Simulation summary

Ca4NiO6 (R-3c) by PET-OMAD-S (machine-learned potential) -> single-crystal elastic constant C44 67.62 GPa, Poisson's ratio (Voigt–Reuss–Hill average) 0.258, speed of sound (longitudinal, polycrystalline) 7.200 km s⁻¹, transverse sound velocity vt of the polycrystalline aggregate 4.113 km s⁻¹, elastic-constant Debye temperature TD 597.4 K
Cs4AsI (R-3m), P2/m ordering, 50% unlike pairs by r²SCAN -> energy relative to the R-3m ordering 0.001 meV atom⁻¹
Y3Pt4As4 (Immm) by GGA-PBEsol -> E_form -1.00 eV atom⁻¹
Co4AgTi5 (P4/mmm) by r²SCAN (remark: doubtful) -> bulk modulus K 145 GPa
Sn4Zn4Te3Se5 (Cmm2), Cmm2 ordering, 42% unlike pairs by MACE-MPA-0 (machine-learned potential) (remark: doubtful: it includes the strain energy of another functional's geometry) -> relative energy vs. the Cmm2 ordering with 58% heteroatomic pairs 0.594 meV atom⁻¹
iron monoboride (I41/amd), at a pressure of 10 GPa by GGA-PBEsol -> average volume per atom 7.6 Å^3/atom [experiment: FeB (Pnma) at ambient pressure: volume = 8.23 Å³/atom (300 K, diffraction)]
CaCrRh2 (P4/mmm), at 9 GPa by GGA-PBEsol -> average volume per atom 14.9 Å^3/atom
TiNbMo14 (Cmmm), +3% strain along the [001] axis, no transverse cell relaxation by r²SCAN -> electronic DOS in a window of about ±0.4 eV centered on the Fermi energy 0.568 states/eV per atom, σ_uniaxial (tensile > 0) 10.94 GPa
Ba2LaTaO6 (R-3), +1.5% uniaxial strain along [1-100] by evGW0@r²SCAN (remark: doubtful: the cells may differ in a second way, such as a distortion that only some of them made, so their differences needn't come from the stated change) -> theoretical band gap 5.36 eV
Sr2Sc2O5 (P4/mmm), -3% uniaxial strain along [100] by mBJ -> electron band mass 0.86 m₀
W3Se2Te4 (P3m1), +1.6% strain along the [1-100] axis, no transverse cell relaxation by r²SCAN+rVV10 -> electron band mass 0.43 m₀
Hf3SSe3Te2 (P3m1) by HSE06+D3(BJ) -> theoretical band gap 0.00 eV
BaLaAlO4 (Imma) by vdW-DF-C09 -> electron band mass 0.57 m₀
Ca3Ga3Sn2VO14 (P321), in the Ca3Al3Sn2VO14 lattice by r²SCAN -> theoretical direct band gap 2.081 eV
HgSnSe (P4/nmm) by HSE -> theoretical band gap 0.00 eV
tungsten hemiboride (I4/mcm), at a pressure of 3 GPa by r²SCAN -> theoretical band gap 0.00 eV [experiment: W2B (I4/mcm) at ambient pressure: band gap = 0 eV (a metal, no gap)]
Ti2SnZrS8 (P3m1) by HSE -> theoretical direct band gap 1.288 eV, directionally averaged hole effective mass (harmonic mean) 0.958 m₀
Hf2Sn3S6Se4 (P3m1), at a pressure of 3 GPa by r²SCANh (remark: doubtful: the step to a band edge, which was taken from another method's bands, may not hold here) -> theoretical band gap 1.38 eV
HfFe4Al8 (I4/mmm), at 5 GPa by GGA-PBEsol -> transverse sound velocity vt of the polycrystalline aggregate 4.258 km s⁻¹, elastic-constant Debye temperature TD 594.1 K
Rb3TeO3F3 (R3), on the lattice of Cs3TeO3F3 by r²SCAN -> average distance from each atom to its closest neighbor 2.249 Å, mean first-shell distance ⟨R⟩ for the Rb site 3.205 Å
Co3Pt2Cu (C2/m), -0.75% equibiaxial strain in (001) by MACE-MPA-0 (machine-learned potential) -> average volume per atom 12.9 Å^3/atom
Li3GaH6 (C2/m) by GGA-PBEsol -> directionally averaged hole effective mass (harmonic mean) 0.417 m₀
Na2Cu2CrTe4 (C2/m) by r²SCAN -> length of lattice vector a 15.33 Å, lattice parameter b 4.009 Å, lattice parameter c 7.838 Å, crystal density 5.516 g/cm³, average distance from each atom to its closest neighbor 2.766 Å, β (conventional cell) 113.2 degrees
C4H8N2O3 (P21), at a pressure of 1 GPa by HSE06+BSE -> binding energy Eb of the lowest-energy direct exciton 2.809 eV, excitation energy of the lowest-lying bright excitonic state 5.201 eV, refractive index n at 589 nm with electron-hole interaction 1.729
CuAlSe2 (Pmn21) by r²SCAN -> average volume per atom 21.8 Å^3/atom [experiment: CuAlSe2 (I-42d): volume = 21.54 Å³/atom (diffraction)]
LiAgIn2Se4 (I-4), -1% biaxial strain in the (100) plane by GGA-PBEsol -> electron band mass 0.11 m₀
U2Mn (P6/mmm) by vdW-DF-cx -> theoretical band gap 0.00 eV
antimony monophosphide (C2/m), at a pressure of 1 GPa by HSE -> electronic DOS in a window of about ±0.2 eV centered on the Fermi energy 0.166 states/eV per atom, ⟨vF⟩ 14.26 10⁵ m/s
NaAg2AlF6 (Fm-3m), at a pressure of 6 GPa by GLLB-SC (remark: doubtful) -> directionally averaged hole effective mass (harmonic mean) 2.603 m₀
Hf3Pb (Pm-3n) by SOGGA (remark: without LO-TO splitting) -> maximum zone-center phonon frequency (no LO-TO splitting) 207 cm-1
Ir7Cd (Fm-3m), in the Ir7Ga lattice by GFN1-xTB (tight binding) -> bulk modulus K 269 GPa
Rb3CrO4 (I-42m), in the K3CrO4 lattice by MGGAC -> magnetic moment 0.12 μ_B/atom